DFT results

Compound	Symmetry	System	Method	Remark	Result	experiment
palladium platinum silicide PdPtSi	P4/nmm	m/n superlattice, m = 1, n = 1	SCAN	-	density of states N(E) averaged over approximately E_F ± 0.4 eV 0.298 states/eV per atom	-
Heusler FeCo2Ge	Fm-3m	-	GGA-PBEsol	-	magnetization M 1.4 μB per atom	saturation moment per atom 1.385 μB (full-Heusler)
scandium titanium gallium germanide Sc2Ti2GaGe	P4mm	m/n superlattice, m = 1, n = 1	rSCAN	-	volume 19 Å³ per atom	-
KBaSb	P63/mmc	-	GGA-PBEsol	-	C44 16.46 GPa; Poisson's ratio (Voigt–Reuss–Hill average) 0.258; polycrystalline longitudinal sound velocity 3.159 km s⁻¹; polycrystalline shear wave velocity 1.803 km s⁻¹; Debye temperature Θ_D from the average sound velocity 178.4 K	-
barium platinum tin germanide BaPtSnGe2	I4mm	-	MS2	-	theoretical band gap 0.0 eV	-
niobium vanadium carbide NbVC2	P4/mmm	m/n superlattice, m = 1, n = 1	GGA-PBEsol	-	formation energy from the elements -0.5 eV atom⁻¹	-
Cd-Co-Cu compound Cd4CoCu3	P4/mmm	-	GGA-PBEsol	-	density of states N(E) averaged over approximately E_F ± 0.4 eV 0.512 states/eV per atom; near-E_F spin polarization -36.27 %; largest local spin magnetic moment μ_spin 1.104 μ_B; magnetocrystalline anisotropy energy (positive for an easy axis) 0.023 meV atom⁻¹; E_MCA/V (easy axis positive) 0.239 MJ/m³; orbital magnetic moment μ_L of the most magnetic species 0.139 μ_B	-
iridium germanide IrGe	Pnma	-	HSE	-	formation energy from the elements -0.4 eV atom⁻¹	formation enthalpy -66.2 kJ/mol, or -0.343 eV per atom (by direct synthesis calorimetry)
Zn2In2As2SeS	Pm	1 + 1 superlattice	HSE	-	volume 25 Å³ per atom	-
ordered Sr0.5Ca0.5O	R-3m	m/n superlattice, m = 1, n = 1	MACE-MPA-0+D3(BJ) (machine-learned potential)	-	G_H 68.60 GPa; Young's modulus E in the Hill approximation 168.2 GPa; Poisson's ratio (Voigt–Reuss–Hill average) 0.226; polycrystalline longitudinal sound velocity 6.700 km s⁻¹; polycrystalline shear wave velocity 3.988 km s⁻¹; Debye temperature Θ_D from the average sound velocity 528.7 K	-
FePd2Ag	P4/mmm	-	v2-sregTM	-	magnetization M 0.9 μB per atom	-
Ta-Co compound Ta2Co	I4/mcm	-	GGA-PBEsol	-	formation energy from the elements -0.3 eV atom⁻¹	-
lanthanum yttrium iron carbide LaYFe2C4	P1	m/n superlattice, m = 2, n = 2	SevenNet-0 (machine-learned potential)	-	volume 13 Å³ per atom	-
La2CoPdGe4Si2	P4mm	m/n superlattice, m = 2, n = 2	r²SCAN	-	formation energy from the elements -0.6 eV atom⁻¹	-
lanthanum lutetium vanadium oxide LaLuV2O8	I-4m2	m/n superlattice, m = 1, n = 1	GGA-PBEsol	doubtful	orientationally averaged effective hole mass (harmonic average) 1.575 mₑ	-
Sr2Pt4SnGeSi2	P-4m2	1 + 1 superlattice	PET-MAD-S 1.6 (machine-learned potential)	-	formation energy from the elements -0.9 eV atom⁻¹	-